Simulation summary

K₂PdBr₄ [P4/mmm, #123], +3% uniaxial strain along [001], other dimensions held by SCAN → electron band mass 0.79 mₑ
NaCuO₂ [C2/m, #12] by PET-OMAD-S (machine-learned potential) → average volume per atom 11.6 Å3/atom [experiment: volume = 11.45 Å³/atom (diffraction)]
rock-salt RbCl [Fm3̄m, #225] by PBE → Voigt-Reuss-Hill Poisson ratio ν_VRH 0.272, longitudinal wave velocity of the polycrystalline aggregate 3.026 km/s, isotropic aggregate VS 1.694 km/s, Debye temperature (elastic) 167.7 K [experiment: Poisson's ratio = 0.297 (rock salt, 295 K, Hill average from single-crystal stiffnesses, ultrasonic pulse), longitudinal speed of sound = 3.07 km/s (rock salt, 298 K, Hill average from single-crystal stiffnesses, ultrasonic pulse), transverse speed of sound = 1.65 km/s (rock salt, 300 K, Hill average of single-crystal elastic constants, resonance), Debye temperature = 169 K (rocksalt, from elastic constants, zero-temperature value from experimental elastic constants)]
LaLuV₂O₈ [I4̄m2, #119] by PBEsol → modulus of rigidity (Hill average) 43.28 GPa, Young's modulus E in the Hill approximation 116.7 GPa, maximum zone-centre vibrational frequency of the computational cell 898.1 1/cm, enthalpy of mixing ΔH_mix from the I41/amd end members LuVO₄ and LaVO₄ 25.80 meV per atom, Voigt-Reuss-Hill Poisson ratio ν_VRH 0.348, longitudinal wave velocity of the polycrystalline aggregate 5.842 km/s
Ga3NP2 [I-4m2], -0.75% biaxial strain in the (001) plane by PBEsol (remark: doubtful) → mean in-plane stress (negative in compression) -1.399 GPa
rhombohedral Al₄C₃, +0.75% uniaxial strain along [0001] by PBEsol → average Poisson strain -0.087 %
zinc-blende BAs, +3% biaxial strain in the (001) plane, other dimensions held by GFN1-xTB (tight binding) → reciprocal of the direction-averaged inverse hole effective mass 0.192 mₑ, energy difference ΔE with respect to the unstrained lattice 25.65 meV per atom, mean in-plane stress (negative in compression) 9.764 GPa
RuIr [P4/mmm, #123] by r2SCAN → average volume per atom 13.8 Å3/atom
CuGaS₂ [R3̄m, #166] by r2SCAN → reciprocal of the direction-averaged inverse hole effective mass 0.634 mₑ [experiment: CuGaS2 (chalcopyrite, I-42d): hole mass = 0.69 m_e]
Cu₃Sn [P6₃/mmc, #194], on the lattice of Ni3Sn by PBE → N(E) within ~0.2 eV of EF 0.239 states/eV per atom
KLaO₂ [R3̄m, #166] by PET-OMAD-S (machine-learned potential) → elastic tensor component C44 45.62 GPa, Voigt-Reuss-Hill Poisson ratio ν_VRH 0.212, longitudinal wave velocity of the polycrystalline aggregate 6.273 km/s, isotropic aggregate VS 3.792 km/s, Debye temperature (elastic) 476.4 K
NaPCO [R3m, #160] by PBEsol → frequency of the lowest Γ-point optical mode (negative values denote imaginary frequencies) 47.36 1/cm, average ε∞ 2.997, directionally averaged long-wavelength refractive index 1.731, birefringence (ne − no) 0.340